Calculated properties

With mBEEF, we obtain for a neutral oxygen vacancy (VO) in Ba<sub>2</sub>YbReO<sub>6</sub> (Fm-3m, cubic) (simulation box of 40 atoms) a mean density of states in a window of roughly ±0.4 eV centred on E<sub>F</sub> of 0.581 states/eV per atom.

Calculations on Ir2RhAl8 (Immm) with DFT-LDA yield a mean density of states in a window of roughly ±0.4 eV centred on E<sub>F</sub> of 0.263 states/eV per atom.

With r2SCAN meta-GGA, we obtain for Mg<sub>2</sub>La<sub>3</sub>Al<sub>7</sub> (R-3m, rhombohedral) a cell parameter a of 5.775 Å and a c of 27.47 Å.

Calculations on a (010)-oriented surface of InAl<sub>2</sub>B<sub>2</sub>As<sub>5</sub> (Cm, monoclinic) (5.6 Å thick) with HISS yield a computed lowest direct bandgap of 0.944 eV.

With DFT (PBEsol), we obtain for a neutral Zn vacancy in Mg2CdZnTe4 (I-42m) (32-atom cell) (remark: doubtful) a total spin moment per cell of 0.238 Bohr magnetons and a largest atomic spin magnetic moment of 0.039 Bohr magnetons.

With r²SCAN+rVV10, we obtain for Mn substituting for Sn in 4H-SnS2 (P63mc) (1 in 18) a cell parameter a of 3.648 Å, a c of 11.93 Å, a ⟨d⟩ from the doped site to its 6 NNs of 2.404 Å and a change in average atomic volume of -0.884 %.

Calculations on zinc incorporated on the molybdenum sublattice (ZnMo) in rocksaline MgMoN<sub>2</sub> (on 1 of 8 sublattice sites) with PBEsol+U (remark: doubtful: the moment doesn't fit the electron count, so bands are partly filled on this k-mesh) yield a total spin moment per cell of 0.716 Bohr magnetons and a largest atomic spin magnetic moment of 0.169 Bohr magnetons.

With HSE06 hybrid DFT, we obtain for a two-dimensional structure of HfMoSn<sub>2</sub>Se<sub>8</sub> (C2/m, monoclinic) (2 monolayers) (remark: not the ground state) a work function Φ of 6.15 eV.

Measurements on CuFeSb (P4/nmm) find an ordered moment of 1.5 μB (for Fe, neutron powder diffraction). Calculations on CuFeSb (R3m, rhombohedral) with DFT-LDA yield a mean density of states in a window of roughly ±0.4 eV centred on E<sub>F</sub> of 0.685 states/eV per atom, a spin polarisation of the electronic states near the Fermi level of -14.19 % and a largest atomic spin magnetic moment of 2.384 Bohr magnetons.

With HISS, we obtain for a neutral barium vacancy (VBa) in BaOsO<sub>3</sub> (Pm-3m, cubic) (simulation box of 35 atoms) (remark: doubtful) a total spin moment per cell of 16 Bohr magnetons.

Calculations on a (110)-oriented surface of Zr<sub>3</sub>Te (P4/mmm, tetragonal) (5.2 Å thick) with HSE06 hybrid DFT yield a mean density of states in a window of roughly ±0.2 eV centred on E<sub>F</sub> of 0.945 states/eV per atom.

With DFT (PBEsol), we obtain for SnGe<sub>2</sub>Si<sub>5</sub> (P-42m, tetragonal) a K<sub>0</sub> of 78 GPa.